Calculated properties

With PET-OMat-S (machine-learned potential), we obtain for Ag2CuSn (P21/m) a G_VRH of 18.78 GPa and an E_VRH of 52.40 GPa.

With DFT (PBEsol), we obtain for CrCoCuPb (F-43m) a magnetic moment per atom of 0.8 Bohr magnetons per atom.

Calculations on Cd6S2Se3Te (P3m1) with DFT-LDA yield a unit-cell parameter a of 4.231 Å, a lattice parameter c of 20.81 Å, a mass density of 5.678 g/cm^3 and an avg. NN distance r_NN of 2.562 Å.

Calculations on a free-standing 2D crystal of InSbS3 with HSE06@PBE yield a calculated minimum vertical band gap of 2.017 eV.

Calculations on FeNi2 (Cmcm) with DFT (PBE) yield a formation energy from the elements of -0.1 eV per atom.

With HSE06@PBE, we obtain for a free-standing 2D crystal of SnBrI a calculated minimum vertical band gap of 3.328 eV.

Calculations on MgSiAs2 (P3m1) with PET-OMAD-S (machine-learned potential) (remark: without LO-TO splitting) yield a maximum zone-center phonon frequency (no LO-TO splitting) of 428 cm⁻¹.

Calculations on Mg3Zn3SSe5 (Cm) ((001) biaxial strain, ε = +1.5%) with DFT (PBE) yield a calculated minimum vertical band gap of 1.460 eV.

With DFT (PBE), we obtain for Hg3Se2Te (P-3m1) (remark: doubtful) a density of electronic states g(E) within roughly 0.2 eV on either side of the Fermi level of 0.497 states/eV per atom.

Calculations on Ag3Cu3Sn2 (Pm) with PET-OMAD-S (machine-learned potential) yield a G_VRH of 28.59 GPa and an E_VRH of 78.34 GPa.

Calculations on WVS3Se (P3m1) (+0.8% biaxial strain in the (0001) plane) with PBE+D3(BJ) yield a magnetic moment per atom of 0.1 Bohr magnetons per atom.

Calculations on TaTi3Si4 (Pmmm) with DFT-LDA yield a density of electronic states g(E) within roughly 0.2 eV on either side of the Fermi level of 0.565 states/eV per atom.

With PBE+D3, we obtain for Li2SrGeS4 (I-42m) ((001) biaxial strain, ε = -0.8%) an electron band mass of 0.44 m_e.

With DFT (PBE), we obtain for LiCaMg2 (P4/mmm) ((001) biaxial strain, ε = +3.6%) a unit-cell parameter a of 3.745 Å, a lattice parameter c of 7.685 Å, a mass density of 1.473 g/cm^3, an avg. NN distance r_NN of 3.187 Å, a shortest Ca–neighbor distance in the first coordination shell of 3.474 Å and a longest center-to-vertex distance in the Ca coordination polyhedron of 3.843 Å.

With rev-vdW-DF2, we obtain for Hf4CN3 (Cmmm) ((001) biaxial strain, ε = +0.5%) a density of electronic states g(E) within roughly 0.2 eV on either side of the Fermi level of 0.270 states/eV per atom.

With DFT (PBEsol), we obtain for LiZnP (F-43m) (+0.75% uniaxial strain along [110]) (remark: doubtful) an electron band mass of 0.32 m_e.

Calculations on rock-salt InN (Fm-3m) (+0.75% biaxial strain in the (001) plane) with DFT (PBEsol) yield a V/N of 13 Å3/atom. In the lab, unstrained InN (P63mc) shows a volume of 15.39 Å³/atom (diffraction).

Calculations on Mg3S2Se (I4/mmm) with TPSS yield a V/N of 19 Å3/atom.

Calculations on α-Si3N4 ((0001) biaxial strain, ε = -1%) with GFN1-xTB (tight binding) yield a hole conductivity effective mass (directional harmonic mean) of 2.429 m_e.

Calculations on ordered Hf0.25Zr0.75Se2 (Pmmm) with DFT (PBE) yield a calculated electronic band gap of 0.0 eV.

With DFT (PBE), we obtain for Au3CuSn4 (C2/m) ((001) biaxial strain, ε = -2%) a density of electronic states g(E) within roughly 0.2 eV on either side of the Fermi level of 0.346 states/eV per atom, a ΔE vs. the undeformed cell of 5.491 meV per atom and a mean in-plane normal stress in the tension-positive convention of -1.973 GPa.

With DFT (PBEsol), we obtain for MnFePtPd (Pmmm) (using the MnFePtNi cell parameters) a calculated electronic band gap of 0.0 eV.

With DFT (PBE), we obtain for FeSi-type CrSi (uniaxial [111] strain of +1.5%) a density of electronic states g(E) within roughly 0.2 eV on either side of the Fermi level of 1.048 states/eV per atom.

Calculations on ordered Hf0.5Ti0.5S2 (P-3m1) with PBE+D3(BJ) yield a formation energy from the elements of -1.5 eV per atom.